DFT results

Crystal  Space group  System  Method  Result  experiment
barium hafnium selenide (Ba₂HfSe₄)  I4/mmm, no. 139  (100) surface, t_film = 12.8 Å  HSE06  average nearest-neighbour interatomic distance 2.778 Å; extent of the slab's atomic coordinates along the surface normal 10.97 Å; smallest interatomic separation 2.488 Å  -
sodium molybdenum oxide (NaMoO₂)  P1̄, no. 2  neutral vacant oxygen site (site 4 of 4), 32 atoms per supercell  DD-r2SCANH  theoretical largest Eg near the Fermi energy 1.061 eV; theoretical HOMO-LUMO energy gap ΔEHL 1.061 eV  -
Mn-Cu-Al compound Mn₃CuAl₄  P4/mmm, no. 123  zinc-for-manganese substitution (site 2 of 2), 1/12 substitution  PBEsol  substitution energy 0.57 eV  -
Cd₅ZnSeTe₅  Cm, no. 8  neutral copper interstitial defect, pure-element reservoirs, 36-atom supercell  PBEsol  formation enthalpy 1.51 eV  -
titanium vanadium nitride (Ti₄VN₄)  I4/m, no. 87  (001) surface, t_film = 4.2 Å  TM  theoretical Eg 0.00 eV  -
Ca-Pd-Bi compound CaPd₆Bi  P4/mmm, no. 123  zirconium-for-calcium substitution, 1/4 substitution  PBEsol  a-axis lattice constant 4.047 Å; c 8.074 Å; mean distance between the dopant and its 12 nearest neighbours 2.809 Å; relative variation of the volume per atom -0.815 %  -
ordered CdSe₀.₅Te₀.₅  Pmm2, no. 25  neutral vacant cadmium site (site 1 of 6), pure-element reservoirs, 24-atom supercell  r2SCAN  formation enthalpy 3.73 eV  -
TiO2-II  Pbcn  Zr substituting for Ti, 1 in 16  HSE12  theoretical largest Eg near the Fermi energy 4.842 eV; theoretical HOMO-LUMO energy gap ΔEHL 4.842 eV  TiO2 (Pbcn): band gap 3.18 eV (powder, nanostructure, valence-loss EELS and UV-VIS diffuse reflectance)
lead tin mercury telluride (Pb₂Sn₃HgTe₆)  P1̄, no. 2  neutral vacant tin site (site 1 of 2), 36 atoms per supercell  LDA  mean density of states in a window of roughly ±0.4 eV centred on EF 0.340 states/eV per atom  -
Pt3AgCu8  Pmmm  Au substituting for Cu (site 4 of 5), 1 in 32  optPBE-vdW  mean density of states in a window of roughly ±0.4 eV centred on EF 0.434 states/eV per atom  -
hafnium digermanide (HfGe₂)  P6₂22, no. 180  -  r2SCAN  theoretical Eg 0.00 eV  HfGe2 (Cmcm): band gap 0 eV (a metal, no gap)
cesium lithium titanium fluoride (CsLiTiF₆)  P312, no. 149  -  PBEsol  ΔHf -3.29 eV/atom  -